When orthorhombic NbTaS5 (Pmn21) is calculated with HSE06@PBE, the computed smallest valence-to-conduction band gap at the same k-point is 1.967 eV.
When tetragonal TiZrBa2O6 (P4/mmm) (pressurized to 16 GPa) is calculated with PBE, the computed smallest valence-to-conduction band gap at the same k-point is 2.524 eV.
When monoclinic Sn2ZrHfO8 (Pm) (with the lattice vectors of HfZrTi2O8) is calculated with PBEsol, the computed smallest valence-to-conduction band gap at the same k-point is 2.753 eV.
We ran PBE0@PBE on BaSrHf2O6 (P4/mmm) (+4.5% shear strain between [110] and [001]) and found that its computed smallest valence-to-conduction band gap at the same k-point is 6.117 eV.
When monoclinic RbSO2F (P21/m) is calculated with mBJ, the computed smallest valence-to-conduction band gap at the same k-point is 5.867 eV.
When monoclinic Y4PO4I (C2/m) is calculated with r2SCAN, the computed smallest valence-to-conduction band gap at the same k-point is 1.127 eV.
We ran LDA on Rb2Ca2AsSb (P4mm) (+1.5% biaxial strain in the (001) plane, other dimensions held) and found that its computed smallest valence-to-conduction band gap at the same k-point is 1.485 eV.
When γ-CuBr (F-43m) (+3% biaxial (001) strain at constant perpendicular cell length) is calculated with r2SCAN, the computed smallest valence-to-conduction band gap at the same k-point is 0.730 eV. As measured, unstrained CuBr (zincblende, F-43m) has a band gap of 2.99 eV.
We ran LAK on zircon-type ScPO4 (I41/amd) (+2% biaxial strain in the (001) plane, other dimensions held) and found that its computed smallest valence-to-conduction band gap at the same k-point is 5.185 eV.
We ran PBE0 on Ba2TiSnO6 (Fm-3m) (+1.6% biaxial strain in the (001) plane) and found that its computed smallest valence-to-conduction band gap at the same k-point is 5.178 eV.
We ran HSE06@PBE on monoclinic AuP2SbSe6 (C2) and found that its computed smallest valence-to-conduction band gap at the same k-point is 1.761 eV.
When monoclinic In2S3 (Cc) is calculated with revTPSS, the computed smallest valence-to-conduction band gap at the same k-point is 1.802 eV. As measured, In2S3 (β, tetragonal, spinel type, I41/amd) has a smallest direct gap of 2.03 eV.
We ran HSE06@PBE on monoclinic SnZrHfGeO8 (Pm) (-1% [001] uniaxial strain) and found that its computed smallest valence-to-conduction band gap at the same k-point is 3.879 eV.
When SbI3Cl8 (P-1) is calculated with HSE06@PBE, the computed smallest valence-to-conduction band gap at the same k-point is 1.874 eV.
We ran PBEsol on orthorhombic TaLiO3 (Pnma) and found that its computed smallest valence-to-conduction band gap at the same k-point is 2.571 eV. Experimentally, TaLiO3 (R3c) has a smallest direct gap of 4.9 eV (298 K).
When ZrO2 (Pca21) is calculated with PBE0@PBE, the computed smallest valence-to-conduction band gap at the same k-point is 6.771 eV. In experiments on ZrO2 (monoclinic, P21/c), the smallest direct gap is 5.3 eV (electron energy loss spectroscopy).
We ran HSE06 on wurtzite BeO (P63mc) and found that its computed smallest valence-to-conduction band gap at the same k-point is 9.347 eV. In the lab, it shows a band gap of 10.6 eV.
We ran GW (G₀W₀@PBE) on rhombohedral CsGeCl3 (R3m) and found that its computed smallest valence-to-conduction band gap at the same k-point is 2.545 eV.
We ran RPBE on rhombohedral Al2PAs (R3m) (+1.5% biaxial strain parallel to (0001)) and found that its computed smallest valence-to-conduction band gap at the same k-point is 1.903 eV.
When rhombohedral AuNaBr2 (R-3m) is calculated with r2SCAN, the computed smallest valence-to-conduction band gap at the same k-point is 1.425 eV.
We ran r2SCAN0 on tetragonal Ti4LaSr2LiO12 (I4/mmm) and found that its computed smallest valence-to-conduction band gap at the same k-point is 4.580 eV.
We ran PBE on monoclinic TaRhSr4O8 (C2/m) (shear strain of +4.5% between the [100] and [010] directions) (remark: doubtful: the gap is so narrow that the bands may be crossed or inverted) and found that its computed smallest valence-to-conduction band gap at the same k-point is 0.794 eV.
We ran HSE06@PBE on orthorhombic tridymite (SiO2) (C2221) and found that its computed smallest valence-to-conduction band gap at the same k-point is 7.359 eV. Measurements on SiO2 (P42/mnm) find an optical gap of 8.75 eV (single crystal, 290 K, optical absorption threshold).
We ran PBE on rhombohedral Al2Zn2CdO6 (R3m) and found that its computed smallest valence-to-conduction band gap at the same k-point is 0.688 eV.